DFT results

Calculations on Sr₂CaTi₂O₇ (space group I4mm) (+1.5% uniaxial strain along [001]) with MACE-MPA-0 (machine-learned potential) yield a volume of 13.0 Å³/atom.
Calculations on Fe₃Cu₃Sn₂ (space group P-6m2) with DFT (PBE) yield a volume of 14.3 Å³/atom.
With DFT (PBEsol), we obtain for CdHgZnTe₃ (space group P3m1) (-3.6% biaxial strain in the (0001) plane) a volume of 30.7 Å³/atom.
Calculations on Rb₄Si₂GeCS₂ (space group Cm) (+2.4% uniaxial strain along [100]) with DFT (PBE) yield a volume of 29.5 Å³/atom.
With PBE+D3(BJ), we obtain for Al₂SeS (space group P-6m2) a volume of 22.9 Å³/atom.
With DFT (PBE), we obtain for RuRh (space group R-3m) (-2.25% biaxial strain in the (11-20) plane) a volume of 13.5 Å³/atom.
Calculations on NaVO₂ (space group C2/m) (+2.4% biaxial strain in the (100) plane) with PET-OMat-S (machine-learned potential) yield a volume of 11.4 Å³/atom.
With r2SCAN+D3(BJ), we obtain for Nb₂SSe₂Te (space group P3m1) (P3m1 order with 19% unlike pairs) a volume of 22.6 Å³/atom.
Calculations on Ba₂ZrSnO₆ (space group Fm-3m) (at 8 GPa) with PET-OMat-S (machine-learned potential) yield a volume of 14.2 Å³/atom.
Calculations on HgRuPBi (space group R3m) with SevenNet-0 (machine-learned potential) yield a volume of 22.7 Å³/atom.
Calculations on Mn₂Fe₂Co (space group Cm) with DFT (PBEsol) yield a volume of 10.1 Å³/atom.
Calculations on Sb (space group Pm-3m) with DFT (PBE) yield a volume of 30.0 Å³/atom. Experiment gives it a volume of 31.55 Å³/atom (diffraction).
Calculations on Li2GaAlO4 (space group C2/m) (+2% biaxial strain in the (001) plane) with DFT (PBEsol) yield a volume of 8.8 Å³/atom.
With MACE-MPA-0 (machine-learned potential), we obtain for ScZnTlC2 (space group P-4m2) (at 10 GPa) a volume of 14.8 Å³/atom.
Calculations on Sn₂Ge₃Te₅ (space group C2/m) (+1.5% biaxial strain in the (001) plane) with DFT (PBEsol) yield a volume of 28.4 Å³/atom.
Calculations on Hf₂CoNi₂Si₄ (space group Imm2) (at 6 GPa) with PET-OMat-S (machine-learned potential) yield a volume of 14.2 Å³/atom.
Calculations on α-titanium (space group P6₃/mmc) with DFT (PBE) yield a volume of 17.3 Å³/atom. In experiments on it, the volume is 17.66 Å³/atom (diffraction).
With PET-MAD-S 1.6 (machine-learned potential), we obtain for HfZrCN (space group P4/mmm) (at 4.5 GPa) a volume of 12.1 Å³/atom.
With DFT (PBEsol), we obtain for Ir₂PtCuAl₈ (space group C222) (+2.4% uniaxial strain along [001]) a volume of 15.7 Å³/atom.
Calculations on Cd₆S₅Se (space group P3m1) with DFT (PBE) yield a volume of 26.8 Å³/atom.
Calculations on Hf3W3Ga2 (space group R32) (+0.5% biaxial strain in the (0001) plane) with DFT (PBE) yield a volume of 17.9 Å³/atom.
Calculations on CO₂ (carbon dioxide) (space group P6₄22) with DFT (PBEsol) yield a volume of 8.1 Å³/atom. Experiment gives CO2 (Pa-3) a volume of 14.82 Å³/atom (150 K, diffraction).
With DFT (PBE), we obtain for Li₆In₅Al (space group P3m1) (at 2.5 GPa) a volume of 18.5 Å³/atom.
Calculations on Ga₃AlP₃Sb (space group P3m1) with DFT (PBEsol) yield a volume of 22.2 Å³/atom.
Calculations on GaB₇N₄P₄ (space group Pmm2) with rev-vdW-DF2 yield a volume of 12.7 Å³/atom.
With SevenNet-0 (machine-learned potential), we obtain for Li₂FeNiO₄ (space group I-4m2) a volume of 9.0 Å³/atom.
Calculations on PtZnGa₂ (space group P-3m1) with r2SCAN meta-GGA yield a volume of 17.4 Å³/atom.
Calculations on TlInClBr (space group P4mm) with DFT (PBE) yield a volume of 31.6 Å³/atom.
Calculations on RuCu₃ (space group P-6m2) with DFT (PBEsol) yield a volume of 12.0 Å³/atom.
Calculations on TiSnS₄ (space group P-3m1) (+1.6% biaxial strain in the (0001) plane) with DFT-LDA yield a volume of 20.1 Å³/atom.
Calculations on Ti₂Nb₂VN₅ (space group R3m) with r2SCAN meta-GGA yield a volume of 9.9 Å³/atom.
With EAM (force field), we obtain for PtAg3 (space group Pm-3m) a volume of 15.9 Å³/atom.